Computed values

- orthorhombic MgZnSnO4 (space group #74), +1% biaxial strain in the (001) plane: DFT (PBEsol) maximum distance from Zn to its first-shell neighbors 2.160 Å, strain perpendicular to the (001) plane -1.293 %
- rhombohedral ordered Al0.5InGa0.5O3 (space group #146), -1.5% biaxial strain in the (0001) plane: DFT (PBEsol) theoretical band-gap energy 2.0 eV
- wurtzite InN (space group P63mc), -1.5% biaxial strain in the (0001) plane: DFT (PBEsol) (remark: without LO-TO splitting) top zone-centre optical mode 578 1/cm; vs lab value: InN (F-43m): highest zone-centre phonon 457 cm⁻¹ (film, Raman scattering)
- tetragonal Ba2NbSnO6 (space group #123), at 15 GPa: r2SCAN meta-GGA average DOS within approximately ±0.2 eV of the Fermi level 0.332 states/eV per atom
- HfZrSi3Ge (space group Cm), on the lattice of HfTiSi3Ge: revTPSS theoretical band-gap energy 0.0 eV
- monoclinic GaB4N3As2 (space group #8): r²SCAN+rVV10 (remark: doubtful: it includes the strain energy of another functional's geometry) formation enthalpy -0.3 eV/atom
- hexagonal manganese antimonide (MnSb) (space group #194): DFT (PBE) net spin moment 1.5 μ_B/atom; vs lab value: saturation moment per atom 1.75 μB
- WRuSi4 (space group C2/m): DFT-LDA avg. NN distance at the Ru site (10 neighbors) 2.569 Å
- tetragonal BaMgVO4 (space group #107): DFT (PBEsol) average DOS within approximately ±0.2 eV of the Fermi level 0.461 states/eV per atom, spin polarization near E_F 86.40 %, maximum spin magnetic moment on a single atom 0.770 Bohr magnetons
- In2AlN3 (space group P3m1), -1% biaxial strain in the (0001) plane: DFT (PBE) strain perpendicular to the (0001) plane 0.617 %
- cubic ordered In0.75Ga0.25P (space group #215), -2% uniaxial strain along [111]: PBE0@PBE theoretical direct band gap 2.254 eV; vs lab value: In0.75Ga0.25P (P63mc): band gap 1.6 eV (nanostructure, 10 K, photoluminescence assigned to band-to-band emission)
- CsCl-type nickel monoaluminide: DFT-LDA average DOS within approximately ±0.2 eV of the Fermi level 0.420 states/eV per atom, ⟨v_F⟩ 7.359 10⁵ m/s
- trigonal In3AlGa2P6 (space group #157): r2SCAN meta-GGA electron band mass 0.16 m0
- hexagonal MoSeTe (space group #187), +4.5% shear strain between [11-20] and [0001]: HSE06@PBE theoretical band-gap energy 0.8 eV
- ZnTe (space group F-43m): DFT (PBEsol) (remark: doubtful) average high-frequency dielectric constant 9.123; vs lab value: electronic permittivity 7.3 (cubic, 300 K)
- Hg2TeS (space group Fmmm): DFT (PBEsol) volume 25 Å3/atom
- InGaSe2 (space group P3m1): PET-OMat-S+D3(BJ) (machine-learned potential) formation enthalpy -0.5 eV/atom
- tetragonal Mn3Ru3In2C2 (space group #99): DFT-LDA net spin moment 0.6 μ_B/atom
- orthorhombic ordered Ba0.75Sr0.25SnO3 (space group #25), +2.4% uniaxial strain along [100]: HSEsol theoretical band-gap energy 2.6 eV
- Sc2InN3 (space group P-3m1), +2% biaxial strain in the (10-10) plane, other dimensions held: r2SCAN meta-GGA (remark: without LO-TO splitting) top zone-centre optical mode 621 1/cm
- Fe2Co4CdSi (space group R-3m): DFT (PBE) (remark: doubtful: it includes the strain energy of another functional's geometry) formation enthalpy -0.1 eV/atom
- hexagonal Al2BN3 (space group #186): DFT (PBEsol) volume 9 Å3/atom
- rhombohedral nickel orthotellurate (Ni3TeO6) (space group #146), -2% biaxial strain in the (0001) plane: DFT (PBEsol) maximum spin magnetic moment on a single atom 1.442 Bohr magnetons, ΔE vs. the undeformed cell 8.035 meV per atom, average in-plane stress (σ_xx + σ_yy)/2 (tensile > 0) -6.064 GPa; vs lab value: Ni3TeO6 (R3): ordered moment 1.93 μB (for Ni, taken as equal on the three Ni sites, at 1.5 K, by neutron diffraction, on a powder)
- 4H-silicon carbide (space group #186), at 10 GPa: DFT (PBE) theoretical band-gap energy 2.2 eV; vs lab value: SiC (4H, P63mc) at ambient pressure: band gap 3.2 eV (300 K)